Within r²SCAN, VMn2NiAs2 (Pmc21) is found to have a mean atomic volume of 14.2 Å³ per atom.
Within DD-RSH-CAM with spin-orbit coupling, scandium pyrogermanate (Fd-3m) is found to have a calculated electronic band gap of 7.07 eV.
Within HSE06, manganese antimonate (P-31m) is found to have a maximum local magnetic moment of 4.39 μB, a Js of 0.00 T and an energy advantage of parallel spin alignment over the best alternative arrangement of -3 meV per magnetic atom. In the lab, it shows a saturation moment per atom of 0.5444 μB (powder, in a saturating field, 2.4 K, pulsed-field magnetisation up to 25 T). In the lab, MnSb2O6 (P321) shows an ordered moment of 4.12 μB (for Mn, 6 K, neutron powder diffraction).
AgCu2F6 (C2/m) was studied in derived from the RPA on the spins' coupling (on r²SCAN+U's orbitals), where its energy gain of the best antiparallel spin arrangement over parallel alignment in the random phase approximation equals 13 meV per magnetic atom.
Within r²SCAN+rVV10, Ba2MgH6 (P-3m1) is found to have a mass density of 4.05 g cm⁻³, a signed distance to the hull of all other phases (positive above) of -28 meV per atom and a cohesive energy of the solid of 2.85 eV/atom.
Within r²SCAN, LuFe2 (P63/mmc) is found to have a modulus of rigidity (G) of 32 GPa and a modulus of elasticity in tension of 87 GPa.
AuBe5-type HfNi5 was studied in r²SCAN, quasi-harmonic to first order, where its direction-averaged linear expansion coefficient αL(300 K) computed with the r2SCAN functional equals 10.3 ×10⁻⁶ K⁻¹, its linear thermal expansivity α averaged from 300 K to 1000 K using the r2SCAN meta-GGA equals 10.9 ×10⁻⁶ K⁻¹, its thermodynamic Gruneisen parameter γth at T = 300 K from the r2SCAN meta-GGA equals 1.91 and its constant-volume thermal pressure coefficient at 300 K from the r2SCAN functional equals 6.18 MPa/K.
Within r²SCAN+U, LiNi3O4 (C2/m) is found to have a formation energy per atom of -1.37 eV/atom.
Within r²SCAN+U, Ca3CoNb2O9 (P21/c) is found to have a bulk modulus B0 of 158 GPa.
Within HSE06, Mg2Cd3TeS4 (Cmc21) is found to have a calculated electronic band gap of 2.51 eV.
Within r²SCAN, MgWRu2 (Fm-3m) is found to have a mean atomic volume of 14.5 Å³ per atom.
CuHg2AlS4 (I-4) was studied in HSE06, where its calculated electronic band gap equals 1.34 eV.
The (100) surface plane of Heusler alloy Ru2TiGe was studied in r²SCAN, where its electron work function equals 3.49 eV.
Within r²SCANh, MnGe2Se4 (Pnma) is found to have a calculated electronic band gap of 1.61 eV.
Within r²SCAN+U, Fe4Ti2O9 (Cc) is found to have a calculated electronic band gap of 1.06 eV.
Fe2SiO4 (Pnma) was studied in r²SCAN+U, where its modulus of rigidity (G) equals 46 GPa and its modulus of elasticity in tension equals 124 GPa. In experiments on it, the shear modulus is 50.9 GPa (olivine, single crystal, 298 K, Hill average of single-crystal constants, resonance) and the Young's modulus is 141 GPa (296 K, from the bulk modulus and Poisson's ratio measured by Chung).
Within the RPA on a reaction (on r²SCAN's orbitals), Ba2HgS3 (Pnma) is found to have a RPA-calculated energy change on liberating solid sulfur of 0.65 eV per S atom.
CrRh5 (Cmmm) was studied in PBEsol+DMFT at 600 K with a fixed double counting, paramagnetic, where its paramagnetic DMFT band gap equals 0.0 eV, its DMFT mass enhancement equals 1.77, its Sommerfeld coefficient γ per formula unit from DMFT equals 31.8 mJ/(mol K²), its highest DMFT-calculated instantaneous local moment along the quantization axis equals 2.56 μB and its maximum single-axis long-lived local moment of the paramagnetic phase from DMFT equals 1.43 μB.
Within r²SCAN, the (110) surface plane of famatinite Cu3SbS4 is found to have a γ_surf of 0.34 J m-2.
Within r²SCAN+rVV10, MnCr2O8 (P-3) is found to have a mean atomic volume of 12.9 Å³ per atom.
The (10-11) surface of KScSiO4 (P31c) was studied in r²SCAN (remark: perhaps lowered by a distortion), where its γ_surf equals 0.85 J m-2.
The (10-16) surface plane of Sc4SbS3 (P63/mmc) was studied in r²SCAN, where its electron work function equals 3.56 eV.
Within HSE06, Mg4CdS5 (R3m) is found to have a calculated smallest direct band-gap energy Eg,dir of 3.35 eV, a mass density of 2.64 g cm⁻³ and a signed distance to the hull of all other phases (positive above) of 22 meV per atom.
Mn2FeGa3 (Cmce) was studied in r²SCAN, where its magnetic moment per atom equals 0.00 μB/atom.